compound & symmetry & case & expt. & functional & remark & result \\
\hline
Zn2Ca3SrP4 & No. 38 & - & - & DFT (PBEsol) & doubtful: the gap is so narrow that the bands may be inverted & CBM effective mass 0.52 m0 \\
Ti5C2N3 & No. 166 & - & - & PET-MAD-S 1.6 (machine-learned potential) & - & lowest q = 0 optical phonon frequency ν_opt (minus sign if imaginary) 137.1 1/cm \\
HfCl4 & No. 13 & - & - & HSE06@PBE & - & calculated Eg 5.5 eV \\
SnSi2O6 & No. 5 & - & - & AM05 & - & isotropic shear modulus μ (Hill approximation) 21.93 GPa; VRH Young's modulus 54.66 GPa \\
GaCuO2 & No. 99 & - & - & PBE+U+D3(BJ) & - & near-Fermi-level density of states (DOS, window half-width ≈ 0.2 eV) 0.309 states/eV per atom; average band velocity magnitude at EF 5.599 10⁵ m/s \\
Ru2W & No. 227 & - & - & rev-vdW-DF2 & - & near-Fermi-level density of states (DOS, window half-width ≈ 0.2 eV) 1.298 states/eV per atom \\
SbNbO4 & No. 119 & - & SbNbO4 (Pna21): volume = 13.47 Å³/atom (diffraction) & SevenNet-0 (machine-learned potential) & - & mean atomic volume 16 Å³ per atom \\
Al3Zn2 & No. 12 & +2% (100) biaxial strain, out-of-plane dimension fixed & - & DFT (PBEsol) & - & average distance from each atom to its closest neighbor 2.796 Å; shortest Al–neighbor distance in the first coordination shell 2.791 Å; first-shell Al bond distance (max.) 2.877 Å \\
HfAl2PbO6 & No. 123 & pressurized to 4 GPa & - & RPBE & - & mean atomic volume 10 Å³ per atom \\
HfN & No. 225 & same cell size and shape as InN & unstrained HfN (Fm-3m): shear modulus = 141 GPa (isotropic average), C11 = 679 GPa (295 K, neutron scattering), C12 = 119 GPa (295 K, neutron scattering); unstrained HfN (rock salt, Fm-3m): Young's modulus = 498 GPa (orientation average from single-crystal elastic constants) & DFT (PBE) & - & near-Fermi-level density of states (DOS, window half-width ≈ 0.2 eV) 0.353 states/eV per atom; average band velocity magnitude at EF 9.660 10⁵ m/s; isotropic shear modulus μ (Hill approximation) 110.6 GPa; VRH Young's modulus 272.1 GPa; elastic stiffness coefficient c11 346.9 GPa; elastic stiffness coefficient c12 78.98 GPa \\
ordered PbGe0.5Sn0.5 & No. 115 & - & - & DFT (PBEsol) & - & lowest q = 0 optical phonon frequency ν_opt (minus sign if imaginary) 20.31 1/cm \\
Ag5Au3 & No. 6 & -1% axial strain in the [100] direction & - & DFT (PBEsol) & - & lattice parameter a 6.787 Å; lattice constant b 2.865 Å; unit-cell parameter c 6.897 Å; D_calc 14.01 g/cm^3; average distance from each atom to its closest neighbor 2.848 Å; shortest Au–neighbor distance in the first coordination shell 2.836 Å \\
PdTi3Si4 & No. 6 & ε_biax = +2% in the (001) plane & - & PET-MAD-S 1.6 (machine-learned potential) & - & strain-induced change in total energy 7.258 meV/atom; mean in-plane stress (negative in compression) 3.781 GPa \\
TaCa3CAs2 & No. 187 & - & - & DFT (PBEsol) & - & near-Fermi-level density of states (DOS, window half-width ≈ 0.2 eV) 0.566 states/eV per atom \\
In2GaSb3 & Cc & - & - & SevenNet-0 (machine-learned potential) & - & lowest q = 0 optical phonon frequency ν_opt (minus sign if imaginary) 38.88 1/cm \\
NbReS2Te2 & Pmn21 & - & - & rev-vdW-DF2 & - & near-Fermi-level density of states (DOS, window half-width ≈ 0.4 eV) 0.386 states/eV per atom \\